{"compound": "hexagonal tungstia", "space_group": "P6/mmm", "method": "r2SCAN+SOC", "mean atomic volume [A^3/atom]": 15, "lab value": "volume = 14.99 Å³/atom (diffraction)"}
{"compound": "B11 AuTi", "space_group": "P4/nmm", "method": "r²SCAN", "DOS near E_F (about ±0.2 eV) [states/eV per atom]": 0.504, "average Fermi velocity [10⁵ m/s]": 4.433, "G_VRH [GPa]": 66.88, "VRH Young's modulus [GPa]": 175.5, "stiffness matrix element C11 [GPa]": 201.9, "stiffness matrix element C12 [GPa]": 134.1}
{"compound": "Zn6TiO8", "space_group": "Fm-3m", "method": "r²SCAN", "remark": "without LO-TO splitting", "top zone-centre optical mode [cm⁻¹]": 631}
{"compound": "orthorhombic manganese aluminum", "space_group": "Cmcm", "method": "SCAN+rVV10", "mean atomic volume [A^3/atom]": 14}
{"compound": "Mg2LuAg", "space_group": "F-43m", "method": "GGA-PBEsol", "stiffness matrix element C44 [GPa]": 45.32, "orientationally averaged unscreened plasma frequency [eV]": 4.565, "directionally averaged resistivity–mean free path product [10⁻¹⁶ Ω m²]": 14.34, "polycrystalline Poisson's ratio ν (Hill average)": 0.308, "aggregate compressional wave velocity V_P [km/s]": 3.752, "transverse acoustic velocity v_T in polycrystalline form [km/s]": 1.975}
{"compound": "monoclinic CaCl4K2", "space_group": "C2/m", "system": "+2% biaxial strain in the (010) plane", "method": "r²SCAN", "remark": "without LO-TO splitting", "top zone-centre optical mode [cm⁻¹]": 237}
{"compound": "cubic gallium antimonate", "space_group": "F-43m", "method": "GGA-PBEsol", "electron effective mass m* [m_e]": 0.29}
{"compound": "tetragonal AuCMnSc2", "space_group": "P4/mmm", "system": "at 6 GPa", "method": "HSE", "remark": "not the ground state", "magnetic moment [μ_B/atom]": 0.7}
{"compound": "trigonal HgS3SeZn3", "space_group": "P3m1", "method": "PET-OMAD-S (machine-learned potential)", "wavenumber of the lowest-lying optical phonon at the Brillouin zone centre (negative if imaginary) [cm⁻¹]": 29.08, "Tr(κ_L)/3 at 300 K [W/(m·K)]": 2.960, "κ_lat ⊥ c at 300 K [W/(m·K)]": 3.739, "c-axis κ_lat at 300 K [W/(m·K)]": 1.403, "direction-averaged lattice contribution to the thermal conductivity at 300 K with every element isotopically pure [W/(m·K)]": 3.069}
{"compound": "trigonal Al5InP3Sb3", "space_group": "P3m1", "method": "MS1", "mean atomic volume [A^3/atom]": 26}
{"compound": "orthorhombic Al3CuTi2", "space_group": "Cmmm", "method": "r²SCAN", "room-temperature resistivity [μΩ-cm]": 18}
{"compound": "tetragonal Hf4NiSi", "space_group": "I422", "method": "GGA-PBEsol", "wavenumber of the lowest-lying optical phonon at the Brillouin zone centre (negative if imaginary) [cm⁻¹]": 53.06, "phonon contribution to the basal-plane electrical resistivity at 300 K [μΩ-cm]": 126.1, "c-axis electron-phonon resistivity at 300 K [μΩ-cm]": 70.95, "electron-phonon interaction constant lambda": 0.783, "electron mean free path at 300 K [nm]": 1.662}
{"compound": "monoclinic Al2GaIn3Sb6", "space_group": "Cm", "method": "r2SCAN+SOC", "remark": "doubtful: it includes the strain energy of another functional's geometry", "E_form [eV/atom]": -0.2}
{"compound": "trigonal HgMg3Mn2S6", "space_group": "P3m1", "method": "HSE", "remark": "not the ground state", "mean atomic volume [A^3/atom]": 23}
{"compound": "hexagonal AlCuLu", "space_group": "P63/mmc", "method": "HSE", "calculated band-gap energy [eV]": 0.0}
{"compound": "cubic PdPt7", "space_group": "Fm-3m", "method": "LDA", "DOS near E_F (about ±0.2 eV) [states/eV per atom]": 1.781}